Calculated properties

[r2SCAN] Co2Hf2Y in I4/mmm: cell volume per atom = 19 A^3/atom
[r²SCAN+U+rVV10] BaCl6LiV in P312: cell volume per atom = 26 A^3/atom
[r2SCAN] Eu3O6U in R-3: cell volume per atom = 17 A^3/atom
[r2SCAN] Pd12PtZn3 in P4/mmm: cell volume per atom = 15 A^3/atom
[r2SCAN] Co3Ni7 in C2/m: cell volume per atom = 11 A^3/atom
[r2SCAN] RhPdAs in P-62m: cell volume per atom = 15 A^3/atom
[r2SCAN] Li6MgO4 in P42/nmc: cell volume per atom = 9 A^3/atom
[r²SCAN+U+rVV10] Br6Cs2GaTi in Immm: cell volume per atom = 34 A^3/atom
[r2SCAN] Ag3Cl2F6Sb in C2/m: cell volume per atom = 18 A^3/atom
[r2SCAN] AsSeY in P4/nmm: cell volume per atom = 22 A^3/atom
[r2SCAN] CFe2P2Sc2 in C2/m: cell volume per atom = 13 A^3/atom
[r²SCAN+rVV10] InTe2Ti in R3m: cell volume per atom = 28 A^3/atom
[r2SCAN] CuSbV in I4/mmm: cell volume per atom = 17 A^3/atom
[r2SCAN] Hf2InRh3 in P4/mmm: cell volume per atom = 17 A^3/atom
[r2SCAN] Ti6V7 in R-3m: cell volume per atom = 15 A^3/atom
[r2SCAN] As4Hf2Ni3PdTi in Pm: cell volume per atom = 16 A^3/atom
[r2SCAN] RuTc in P-6m2: cell volume per atom = 14 A^3/atom
[r2SCAN] HfSb2 in P4/nmm: cell volume per atom = 24 A^3/atom [expt.: HfSb2 (Pnnm): volume 24.00 Å³/atom (diffraction)]
[r2SCAN] Ti4AlPN2 in P-6m2: cell volume per atom = 13 A^3/atom
[r2SCAN] Au4Zn3 in Im-3m: cell volume per atom = 17 A^3/atom
[r²SCAN+rVV10] AsCdPSr2 in Cmc21: cell volume per atom = 28 A^3/atom
[r2SCAN] AlLa3Rh in C2/m: cell volume per atom = 29 A^3/atom
[r2SCAN] SSb3Ti5 in P63/mcm: cell volume per atom = 18 A^3/atom
[r²SCAN+rVV10] C18H15NO3 in P-1: cell volume per atom = 9 A^3/atom
[r2SCAN] LaNiSb in F-43m: cell volume per atom = 24 A^3/atom
[r2SCAN] H2SY2 in P-3m1: cell volume per atom = 15 A^3/atom
[r²SCAN+U] double perovskite MnNd2NiO6: cell volume per atom = 11 A^3/atom
[r²SCAN+rVV10] Cl6K3Np in P21/c: cell volume per atom = 31 A^3/atom
[r²SCAN+rVV10] TmSCl in Pmmn: cell volume per atom = 25 A^3/atom
[r2SCAN] AuMg2SiSr in I4mm: cell volume per atom = 23 A^3/atom
[r2SCAN] RuCuZn4 in Cmmm: cell volume per atom = 16 A^3/atom
[r2SCAN] Ta2WZn in P4/mmm: cell volume per atom = 16 A^3/atom